Calculated properties

Sn₂Te₃ [R-3m, No. 166], ε_biax = +3% in the (0001) plane by DFT-LDA → atomic volume 30.8 Å3/atom
CTe₂ [P-3m1, No. 164] by rev-vdW-DF2 → atomic volume 20.9 Å3/atom
C₇H₈N₄Te [P2₁, No. 4] by HSE06+D3 → atomic volume 11.2 Å3/atom
Zr₂SiC [P6₃/mmc, No. 194] by GGA-PBEsol → atomic volume 15.7 Å3/atom
CdCa₅ [C2/m, No. 12] by HSEsol (remark: doubtful: it relaxed to a cell whose proportions differ from the given one's by over 8%) → atomic volume 37.8 Å3/atom
CuAuSb [F-43m, No. 216] by GGA-PBEsol → atomic volume 20.1 Å3/atom
AuCaBa₂ [Pmmn, No. 59], ε_biax = -0.8% in the (100) plane by PET-OMAD-S (machine-learned potential) → atomic volume 42.0 Å3/atom
As2O5 [P63/mmc] by PET-MAD-S 1.6+D3(BJ) (machine-learned potential) → atomic volume 16.8 Å3/atom [measured: As2O5 (P212121): volume 12.07 Å³/atom (diffraction)]
hexagonal close-packed Al by MEAM (force field) → atomic volume 16.7 Å3/atom [measured: Al (Fm-3m): volume 16.41 Å³/atom (diffraction)]
Ni₆Pd₄Co₃Fe [Pm, No. 6] by EAM (force field) → atomic volume 12.3 Å3/atom
K4Pt2Te3Se [Cm] by r2SCAN meta-GGA → atomic volume 31.4 Å3/atom
La4GeP2Se [P-1] by r2SCAN meta-GGA → atomic volume 28.8 Å3/atom